DFT results

optB88-vdW gives rhombohedral Li3MoSe3F3 (R3, No. 146) a D(E) averaged from about 0.2 eV below to about 0.2 eV above EF of 0.056 states/eV per atom.
TPSS predicts that Ti2CAs (R3m) has a D(E) averaged from about 0.2 eV below to about 0.2 eV above EF of 0.617 states/eV per atom and an average Fermi velocity of 3.793 10⁵ m/s.
HISS+SOC gives trigonal InGaTe (P3m1, No. 156) a D(E) averaged from about 0.2 eV below to about 0.2 eV above EF of 0.240 states/eV per atom and an average Fermi velocity of 8.054 10⁵ m/s.
rMS-RPBEl predicts that face-centered cubic palladium ((111) plane strained biaxially by +1.5%) has a D(E) averaged from about 0.2 eV below to about 0.2 eV above EF of 2.100 states/eV per atom, an average Fermi velocity of 3.031 10⁵ m/s, an isotropically averaged Drude plasma energy of 7.361 eV, a bare in-plane plasma frequency ωp,ab of 7.167 eV, a Drude plasma energy ħω_p along the c axis of 7.735 eV and a ⟨ρλ⟩ (orientational average) of 4.294 10⁻¹⁶ Ω m². As measured, unstrained Pd (Fm-3m) has a plasma energy of 6.5 eV (crystalline, Drude range up to 0.16 eV, damping 0.16 eV, optical) and a plasma energy of 5.67 eV (from infrared Drude fit, optical).
LDA gives AgNiIn3 (P3m1) a D(E) averaged from about 0.2 eV below to about 0.2 eV above EF of 0.233 states/eV per atom.
HSE06 predicts that tetragonal indium monoarsenide (InAs) (I4/m, No. 87) (remark: doubtful) has a D(E) averaged from about 0.2 eV below to about 0.2 eV above EF of 0.406 states/eV per atom.
r²SCAN gives rhombohedral Lu2AgC (R-3m, No. 166) a D(E) averaged from about 0.2 eV below to about 0.2 eV above EF of 0.782 states/eV per atom, an average Fermi velocity of 3.581 10⁵ m/s, an isotropically averaged Drude plasma energy of 4.092 eV, a bare in-plane plasma frequency ωp,ab of 4.327 eV, a Drude plasma energy ħω_p along the c axis of 3.574 eV and a ⟨ρλ⟩ (orientational average) of 12.22 10⁻¹⁶ Ω m².
r²SCAN gives tetragonal Cu4Sn (I4/m, No. 87) ((001) plane strained biaxially by -0.8%) a D(E) averaged from about 0.2 eV below to about 0.2 eV above EF of 0.247 states/eV per atom, a strain energy Es of 0.537 meV atom⁻¹ and a mean in-plane stress (negative in compression) of -1.048 GPa.
LDA (VWN)+SOC gives hexagonal YVB4 (P6/mmm, No. 191) a D(E) averaged from about 0.2 eV below to about 0.2 eV above EF of 0.211 states/eV per atom.
r²SCAN gives cubic Hf2Ru6B (Fm-3m, No. 225) (with the lattice vectors of Nb2Ru6B) a D(E) averaged from about 0.2 eV below to about 0.2 eV above EF of 1.047 states/eV per atom.
r²SCAN predicts that orthorhombic Ta2RuAl (Immm, No. 71) has a D(E) averaged from about 0.2 eV below to about 0.2 eV above EF of 0.639 states/eV per atom, an average Fermi velocity of 4.121 10⁵ m/s, an isotropically averaged Drude plasma energy of 4.743 eV and a ⟨ρλ⟩ (orientational average) of 10.71 10⁻¹⁶ Ω m².
HSE06 predicts that cubic TiTaCr4 (F-43m, No. 216) ((110) plane strained biaxially by +1%) has a D(E) averaged from about 0.2 eV below to about 0.2 eV above EF of 0.401 states/eV per atom, a strain energy Es of 2.781 meV atom⁻¹ and a mean in-plane stress (negative in compression) of 3.470 GPa.
AM05 predicts that hexagonal Sc3Al4Ge2 (P-62m, No. 189) has a D(E) averaged from about 0.2 eV below to about 0.2 eV above EF of 0.499 states/eV per atom.
PBEsol predicts that monoclinic Ba2MgIn3 (Cm, No. 8) has a D(E) averaged from about 0.2 eV below to about 0.2 eV above EF of 0.572 states/eV per atom, an arithmetic mean of the Voigt and Reuss shear moduli of 20.61 GPa, a Hill-averaged Young's modulus of 51.14 GPa, an isotropically averaged Drude plasma energy of 2.611 eV, a ⟨ρλ⟩ (orientational average) of 29.70 10⁻¹⁶ Ω m² and a Poisson's ratio (Voigt–Reuss–Hill average) of 0.241.
PBEsol gives monoclinic PdAu4Sn (C2/m, No. 12) ((010) plane strained biaxially by +0.75%) a D(E) averaged from about 0.2 eV below to about 0.2 eV above EF of 0.354 states/eV per atom, a strain energy Es of 0.636 meV atom⁻¹ and a mean in-plane stress (negative in compression) of 0.718 GPa.
LDA gives cubic perovskite calcium ferrate(IV) (Pm-3m, No. 221) a D(E) averaged from about 0.2 eV below to about 0.2 eV above EF of 0.241 states/eV per atom, a degree of spin polarisation around EF of -35.43 % and a largest on-site spin moment of 2.584 μB. In the lab, CaFeO3 (Pnma) shows an ordered moment of 3.5 μB (for Fe, the larger of two Fe moments, in a spiral model, at 15 K, by neutron diffraction, on a powder).